At the GGA-PBE level, CoAg2Cu5 in P3m1 (uniaxially strained by -0.75% along [1-100]) shows a net spin moment of 0.2 μB/atom.

At the DFT-LDA level, ScIn2GaO6 in R3 shows an average volume per atom of 11 A^3/atom.

According to DFT-LDA, ZrSiS in P4/nmm ((001) biaxial strain, ε = +1%) has a relative change in the (001) interplanar spacing of -0.737 %.

According to HSE06@PBE, rhombohedral WS2 (at a pressure of 0.5 GPa) has a calculated minimum direct band gap of 2.474 eV. Experiment gives WS2 (3R, R3m) at ambient pressure a smallest direct gap of 2.06 eV (77 K, A exciton transition energy, exciton binding not added).

At the PET-OMat-S (machine-learned potential) level, BaSrCoNiO5 in Pmmm (at 4 GPa) shows an average volume per atom of 13 A^3/atom.

According to DFT-LDA, ordered Sn0.125Si0.875 in P-43m has a shear modulus (VRH average) of 54.44 GPa, a Young's modulus (Voigt–Reuss–Hill average) of 135.2 GPa, an elastic stiffness coefficient c11 of 142.3 GPa, an elastic stiffness coefficient c12 of 59.58 GPa, an elastic stiffness coefficient c44 of 65.42 GPa and a Hill-averaged Poisson ratio of 0.241.

At the MACE-MPA-0 (machine-learned potential) level, SrZnAl2As in P3m1 (remark: without LO-TO splitting) shows a maximum zone-center phonon frequency (no LO-TO splitting) of 267 cm^-1.

According to SCAN, SnReTe4 in P-6m2 has a density of states within about 0.2 eV of the Fermi energy of 0.590 states/eV per atom.

According to GGA-PBEsol, B2 TiNi has a density ρ of 6.771 g cm⁻³, a mean nearest-neighbour (NN) spacing of 2.570 Å, a unit-cell parameter a of 2.968 Å and an average Ni-site bond length (8 nearest neighbors) of 2.570 Å. In experiments on TiNi (Pm-3m), the density is 6.45 g/cm³ (high-temperature phase, Nitinol, near-equiatomic) and a = 3.019 Å (CsCl type).

At the SevenNet-0 (machine-learned potential) level, a two-dimensional structure of TaSTe (+1% in-plane biaxial strain) (remark: without LO-TO splitting) shows a maximum zone-center phonon frequency (no LO-TO splitting) of 253 cm^-1.

According to PET-OMAD-S+D3(BJ) (machine-learned potential), CuInW2O8 in P2 (uniaxially strained by +2% along [001]) has an average volume per atom of 11 A^3/atom. In the lab, unstrained CuInW2O8 (C2/c) shows a volume of 11.68 Å³/atom (diffraction).

At the GGA-PBEsol level, TlInClBr in P4mm shows an orientationally averaged effective hole mass (harmonic average) of 0.421 m_0.

At the GW (G₀W₀@PBE) level, InGaAl2N4 in P-42m shows a calculated minimum direct band gap of 3.074 eV.

At the GGA-PBEsol level, Na2AgInF6 in Fm-3m (remark: doubtful) shows an orientationally averaged effective hole mass (harmonic average) of 1.855 m_0.

At the rev-vdW-DF2 level, Pt3PdGe2Si2 in Pm (-0.8% uniaxial strain along [100]) shows a density of states within about 0.2 eV of the Fermi energy of 0.255 states/eV per atom.

At the MACE-MPA-0 (machine-learned potential) level, In2GaAl3Sb6 in Cm shows an enthalpy of formation of -0.1 eV/atom.

According to GGA-PBE, V5GeSi2 in I4/mcm has a net spin moment of 0.0 μB/atom.

At the PET-OMAD-S+D3(BJ) (machine-learned potential) level, HfSnC2 in Cm (shear strain of +3% between the [010] and [001] directions) shows an E(ε) − E(0) of 3.080 meV/atom and a shear stress τ of 2.136 GPa.

According to SCAN, TiMoSi2 in Pmm2 has an average volume per atom of 14 A^3/atom.

According to WC, ZnSiN2 in P3m1 (at 3 GPa) has an average volume per atom of 10 A^3/atom.

At the GGA-PBE level, a two-dimensional structure of NbS2 (+3% in-plane biaxial strain) (remark: without LO-TO splitting) shows a maximum zone-center phonon frequency (no LO-TO splitting) of 363 cm^-1.

At the MACE-MPA-0 (machine-learned potential) level, Co3Pt2Ni3 in P4mm shows a frequency of the lowest Γ-point optical mode (negative values denote imaginary frequencies) of 97.40 cm^-1.

According to GGA-PBE, 51R-SiC in R3m (+3% biaxial strain in the (0001) plane) has an orientationally averaged effective hole mass (harmonic average) of 0.512 m_0, an E(ε) − E(0) of 31.68 meV/atom and a mean in-plane stress σ∥ (positive = tensile) of 15.25 GPa. Measurements on SiC (6H, P63mc) find a hole mass of 1 m_e (p-type, Hall measurements).

At the B3LYP level, cubic perovskite KGeI3 shows a calculated minimum direct band gap of 1.268 eV.

At the rev-vdW-DF2 level, ordered GeS0.25Se0.75 in Pm (uniaxially strained by -0.5% along [001]) shows an effective mass of electrons of 0.24 m_0.

According to GGA-PBE, PNbS4 in P-6m2 (remark: doubtful: it includes the strain energy of another functional's geometry) has an enthalpy of formation of -0.3 eV/atom.

According to GGA-PBE, TiSiO4 in Cmmm ((001) biaxial strain, ε = +1%) (remark: without LO-TO splitting) has a maximum zone-center phonon frequency (no LO-TO splitting) of 809 cm^-1.

According to HSE06+D3(BJ)-ATM, LiBiO2 in R-3m has a calculated energy gap of 2.1 eV.

According to GFN1-xTB (tight binding), Nb in Im-3m has a bulk modulus B0 of 99 GPa. As measured, it has a bulk modulus of 170.3 GPa (bcc, polycrystal, 298 K).

According to r2SCAN meta-GGA, Sn3Si7 in I-4m2 has a unit-cell parameter a of 4.057 Å, a c-axis lattice parameter of 29.14 Å, a density ρ of 3.827 g cm⁻³, a mean nearest-neighbour (NN) spacing of 2.469 Å, a smallest first-neighbour distance of silicon of 2.403 Å and a maximum first-shell bond length around silicon of 2.560 Å.

At the GGA-PBEsol level, theta-TaN in P-6m2 shows a density of states within about 0.2 eV of the Fermi energy of 0.035 states/eV per atom.

At the GGA-PBEsol level, InAl2P2Sb in P3m1 shows a frequency of the lowest Γ-point optical mode (negative values denote imaginary frequencies) of 45.61 cm^-1.